{"formula": "CuY3H4", "sg": "P4/mmm", "case": "gap: HSE06", "xc": "Meep, on r²SCAN", "mask's best-focus shift between two pitches [nm]": 8.1, "image contrast of the mask's dense lines [%]": 96.4}
{"formula": "Bi2O3", "sg": "P63mc", "xc": "r²SCANh", "volume per atom [A^3/atom]": 15.1, "lab value": "Bi2O3 (P-421c): volume 16.91 Å³/atom (diffraction)"}
{"formula": "Sr2CaGa8", "sg": "Immm", "case": "(110) surface", "xc": "r2SCAN meta-GGA", "surface energy [J m-2]": 0.91}
{"formula": "CaTaB4", "sg": "P6/mmm", "xc": "r2SCAN meta-GGA", "density [g/cm^3]": 7.06, "decomposition energy (negative if stable) [meV per atom]": -9, "cohesive energy per atom [eV per atom]": 6.40, "D(EF) [per eV per atom]": 0.30}
{"formula": "BiZrTe3", "sg": "R3m", "xc": "r²SCAN+D3", "remark": "the magnetic order is undecided", "maximum atomic magnetic moment μ_max [Bohr magnetons]": 0.19, "μ_0M_s [T]": 0.03, "absolute spin polarisation at the Fermi level [%]": 33, "energy of the lowest non-ferromagnetic order relative to the ferromagnetic state [meV per magnetic atom]": 3}
{"formula": "La2LuB3O9", "sg": "P2_1/c", "case": "temperature: 300", "xc": "r2SCAN meta-GGA", "proportion of heat-carrying phonon scattering due to four-phonon interactions in an r2SCAN BTE calculation at 300 K [%]": 7.6, "phonon mean free path at which the normalized cumulative κL reaches 0.5 (BTE with r2SCAN, T = 300 K) [nm]": 18.3}
{"formula": "CsSn3Sb3", "sg": "Pnma", "case": "temperature: 900, bands: hse06, carriers: electrons, doping: 19", "xc": "r²SCAN's bands fitted to HSE06's (with spin-orbit coupling)", "Eg of the adopted band structure in HSE06 with spin-orbit interaction [eV]": 0.86}
{"formula": "CuCoZr2Ge2(100) surface", "sg": "I-42d", "case": "NM calculation", "xc": "r2SCAN meta-GGA", "surface energy [J m-2]": 2.05}
{"formula": "Al2Co4O9", "sg": "P-3c1", "case": "temperature: 300", "xc": "r2SCAN meta-GGA", "largest eigenvalue of κ_lat (r2SCAN, phonon BTE, T = 300 K) [W/m·K]": 45.42, "average lattice thermal conductivity κL at 300 K without isotope scattering (Boltzmann transport equation, r2SCAN) [W/m·K]": 44.29, "proportion of heat-carrying phonon scattering due to four-phonon interactions in an r2SCAN BTE calculation at 300 K [%]": 1.4, "phonon mean free path at which the normalized cumulative κL reaches 0.5 (BTE with r2SCAN, T = 300 K) [nm]": 131.5, "r2SCAN-BTE κl ∥ a at 300 K [W/m·K]": 45.42, "b-axis κl at T = 300 K obtained by solving the BTE with the r²SCAN functional [W/m·K]": 45.42}
{"formula": "α-gallium oxide", "sg": "R-3c", "case": "carriers: electrons", "xc": "PBEsol, with the gap widened to HSE06's", "ion-clamped dielectric constant (Eg increased to the HSE06 value)": 3.9, "static permittivity εs (HSE06-corrected band gap)": 14.5}
{"formula": "Cd2SbAs", "sg": "P21/c", "case": "(001) surface", "xc": "r²SCAN+rVV10", "surface energy [J m-2]": 0.53}
{"formula": "HfCdN2", "sg": "R-3m", "case": "temperature: 300", "xc": "Boltzmann equation in PET-MAD, on a structure that the potential relaxed and DFT didn't", "coherence fraction κC/κL at 300 K (MLIP, BTE) [%]": 2.94, "four-phonon scattering fraction for heat-carrying phonons at 300 K (BTE, MLIP) [%]": 8.6, "cutoff MFP giving half of the total lattice thermal conductivity at 300 K by the BTE with a machine-learned force field [nm]": 19.3, "MLIP lattice thermal conductivity in the a direction at 300 K from the phonon BTE [W/m·K]": 11.48, "κph,b (300 K, MLIP + BTE) [W/m·K]": 11.48, "c-axis phonon thermal conductivity κph at T = 300 K (Boltzmann transport equation, MLFF) [W/m·K]": 5.94}
{"formula": "CuBaKRb", "sg": "P-3m1", "case": "spin-orbit: if heavy", "xc": "linear response in r²SCAN", "r2SCAN electron-phonon coupling constant λ including any spin-orbit correction": 0.19}
{"formula": "ordered Cd0.25Zn0.75O", "sg": "P-4m2", "xc": "HSE06 hybrid DFT", "volume per atom [A^3/atom]": 12.9}
{"formula": "SnCu2Li(10-11) surface", "sg": "P6_3/mmc", "xc": "r2SCAN meta-GGA", "surface energy [J m-2]": 1.10}
{"formula": "Hf6Al6Ga6ScLa6Ca6SbO48(11-1) surface", "sg": "P1", "xc": "r2SCAN meta-GGA", "surface energy [J m-2]": 1.39}
{"formula": "BiNb3", "sg": "Pm-3n", "xc": "r2SCAN meta-GGA", "net spin moment [μB/atom]": 0.00}
{"formula": "CoZn7Te8", "sg": "Pmm2", "xc": "r²SCAN+rVV10", "density [g/cm^3]": 5.73, "decomposition energy (negative if stable) [meV per atom]": 26, "cohesive energy per atom [eV per atom]": 2.76}
{"formula": "RuTl4F6", "sg": "R-3c", "xc": "r2SCAN meta-GGA", "formation energy per atom [eV per atom]": -1.74}
{"formula": "Nb2TiC3", "sg": "Immm", "xc": "r2SCAN meta-GGA", "calculated band gap [eV]": 0.00}
{"formula": "VO2 (vanadium dioxide)", "sg": "Pbcn", "xc": "r2SCAN meta-GGA", "formation energy per atom [eV per atom]": -2.63, "lab value": "V2O4 (P21/c): formation enthalpy -344 kcal/mol (298 K)"}
{"formula": "GeS (germanium monosulfide)", "sg": "Cmcm", "case": "gap: HSE06, wavelength: 589, thickness: 500", "xc": "r²SCAN+D4 with independent particles and HSE06's gap, where absorption reaches 1 per μm", "remark": "by direct transitions alone, 0.16 eV above the indirect gap", "threshold energy hν for an absorption coefficient of 1 per micron [eV]": 0.86}
{"formula": "NaMoIO6", "sg": "P21212", "xc": "r²SCAN+rVV10", "net spin moment [μB/atom]": 0.00}
{"formula": "ordered GeSe0.5S0.5", "sg": "Pmc2_1", "xc": "AMSET (r²SCAN's bands fitted to HSE06's, with spin-orbit coupling)", "n-type carrier mobility at 300 K computed with AMSET [cm²/Vs]": 140, "n-type PF_max at 300 K calculated with AMSET [μW/(cm K²)]": 24.6, "Seebeck coefficient calculated with AMSET at 300 K and an electron concentration of 10¹⁹ cm⁻³ [μV/K]": -224, "zT_max (n-type, 300 K, assumed κ_lat)": 0.39, "μe (AMSET, 300 K, second-best axis) [cm²/Vs]": 34, "1/τ_POP (electrons, pure crystal, 300 K) [per ps]": 42.2}
{"formula": "pyrite-type rhodium ditelluride", "xc": "r²SCAN+rVV10", "bulk modulus [GPa]": 109}
{"formula": "MgTm5CaS8", "sg": "Immm", "case": "wavelength: 555, thickness: 200", "xc": "GGA-PBEsol", "minimum plasma energy over polarizations [eV]": 4.24, "second-largest principal plasma energy ħω_p as a fraction of the largest": 0.99, "spectral width of the transparent region above the lowest plasmon frequency [eV]": 0.00, "reflectance at 555 nm [%]": 10, "−Re(ε)/Im(ε) at a wavelength of 555 nm": 0.00, "L* colour parameter": 38}
{"formula": "Ba2SrIr2O9", "sg": "P63/mmc", "case": "(10-11) surface", "xc": "r2SCAN meta-GGA", "surface energy [J m-2]": 0.62}
{"formula": "ReMoAlO6", "sg": "P4_2nm", "xc": "r2SCAN meta-GGA", "net spin moment [μB/atom]": 0.00}
{"formula": "ReNbCrBa2KO9", "sg": "P3m1", "case": "transition: Curie", "xc": "r²SCAN linear response", "linear-response mean-field estimate of the Curie point [K]": 496, "Weiss temperature from linear-response exchange parameters [K]": 496, "energy width of the spin-wave dispersion from a linear-response (LR) calculation [meV]": 158}
{"formula": "Si3Se5S", "sg": "P42/m", "case": "gap: HSE06, wavelength: 193, period: 100, width: 30, height: 150", "xc": "r²SCAN with the gap of HSE06, with independent particles", "thin-film refractive index (n) at λ = 193 nm": 2.35, "k_film(193 nm)": 1.26}
{"formula": "CsHgInSe3", "sg": "C2/c", "xc": "HSE06 hybrid DFT", "calculated band gap [eV]": 1.92}
{"formula": "Al2Te3", "sg": "P31", "xc": "HSE06 hybrid DFT", "formation energy per atom [eV per atom]": -0.57, "lab value": "Al2Te3 (phase not stated): formation enthalpy -78 kcal/mol, or -0.676 eV/atom (298 K, combustion microbomb calorimetry)"}